DFT results

At the GFN1-xTB (tight binding) level, CdZnGa4O8 in F-43m (remark: without LO-TO splitting) shows a highest optical phonon frequency at Γ of 531 cm⁻¹. According to SevenNet-0 (machine-learned potential), TiSiO4 in C2 (remark: without LO-TO splitting) has a highest optical phonon frequency at Γ of 1179 cm⁻¹. According to PBEsol, TiO2-II in Pbcn (-0.5% uniaxial strain along [001]) (remark: without LO-TO splitting) has a highest optical phonon frequency at Γ of 807 cm⁻¹. Experimentally, unstrained TiO2 (rutile, P42/mnm) has a highest zone-centre phonon of 826 cm⁻¹ (Raman). According to PBE, HfSiC2 in P-4m2 (remark: without LO-TO splitting) has a highest optical phonon frequency at Γ of 735 cm⁻¹. According to PET-OMat-S (machine-learned potential), Ni3AgCu2Ge2 in Pmm2 (remark: without LO-TO splitting) has a highest optical phonon frequency at Γ of 255 cm⁻¹. According to rigid-ion Morse (force field), GeSi3O8 in Cmmm (-3% isotropic strain within the (010) plane) (remark: without LO-TO splitting) has a highest optical phonon frequency at Γ of 1080 cm⁻¹. According to PBEsol, Hg3S2Se in I-4m2 (remark: without LO-TO splitting) has a highest optical phonon frequency at Γ of 256 cm⁻¹. At the PET-MAD-S 1.6 (machine-learned potential) level, MgHg7S6Se2 in P3m1 (remark: without LO-TO splitting) shows a highest optical phonon frequency at Γ of 350 cm⁻¹. At the PBEsol level, B2 CoGa in Pm-3m (-4.5% isotropic strain within the (001) plane) (remark: doubtful: differences from other cells or methods may come from unequal k-meshes, smearings or other settings; without LO-TO splitting) shows a highest optical phonon frequency at Γ of 267 cm⁻¹. At the PBE level, K2CuBiBr6 in Fm-3m (remark: without LO-TO splitting) shows a highest optical phonon frequency at Γ of 170 cm⁻¹. At the PBEsol level, Sc2InAlO6 in R3 (at p = 6 GPa) (remark: without LO-TO splitting) shows a highest optical phonon frequency at Γ of 671 cm⁻¹. According to PBEsol, ZnSe (zinc(II) selenide) in P63mc (using the ZnS cell parameters) (remark: without LO-TO splitting) has a highest optical phonon frequency at Γ of 278 cm⁻¹. In the lab, unstrained ZnSe (zincblende, F-43m) shows a highest zone-centre phonon of 207 cm⁻¹ (Raman scattering). At the rev-vdW-DF2 level, orthorhombic silicon diselenide (biaxially strained by +3% in the (100) plane, cell otherwise fixed) (remark: without LO-TO splitting) shows a highest optical phonon frequency at Γ of 472 cm⁻¹. Experimentally, unstrained SiSe2 (bulk chain structure of edge-sharing tetrahedra, Ibam) has a highest zone-centre phonon of 515 cm⁻¹ (Raman). At the PBEsol+D3(BJ) level, NaCuSe in P4/nmm (remark: without LO-TO splitting) shows a highest optical phonon frequency at Γ of 214 cm⁻¹. According to MACE-MPA-0 (machine-learned potential), TaNbN2 in P4/mmm (remark: without LO-TO splitting) has a highest optical phonon frequency at Γ of 417 cm⁻¹. At the PET-OMat-S (machine-learned potential) level, Cu3PS2Se2 in C2 (remark: without LO-TO splitting) shows a highest optical phonon frequency at Γ of 411 cm⁻¹. At the PET-OMat-S (machine-learned potential) level, PtAl2 (platinum dialuminide) in I4/mmm (biaxially strained by -3% in the (001) plane, cell otherwise fixed) (remark: without LO-TO splitting) shows a highest optical phonon frequency at Γ of 446 cm⁻¹. At the PET-OMAD-S (machine-learned potential) level, WZr2SnS8 in C2/m (remark: without LO-TO splitting) shows a highest optical phonon frequency at Γ of 348 cm⁻¹. At the PBE level, YbNi2SiGe in I4mm (remark: without LO-TO splitting) shows a highest optical phonon frequency at Γ of 355 cm⁻¹. At the LDA level, hcp titanium (remark: without LO-TO splitting) shows a highest optical phonon frequency at Γ of 210 cm⁻¹. According to GFN1-xTB (tight binding), Sn3Si5 in P3m1 (remark: without LO-TO splitting) has a highest optical phonon frequency at Γ of 492 cm⁻¹. According to rVV10, B2 AuMg (remark: without LO-TO splitting) has a highest optical phonon frequency at Γ of 185 cm⁻¹. At the r²SCAN+D3(BJ) level, cubic BaF2 in Fm-3m (remark: doubtful; without LO-TO splitting) shows a highest optical phonon frequency at Γ of 250 cm⁻¹. As measured, it has a highest zone-centre phonon of 240.9 cm⁻¹ (fluorite, single crystal, 300 K, Raman spectroscopy). At the GFN1-xTB (tight binding) level, SnSi3 in Fmm2 (+0.75% isotropic strain within the (010) plane) (remark: without LO-TO splitting) shows a highest optical phonon frequency at Γ of 466 cm⁻¹.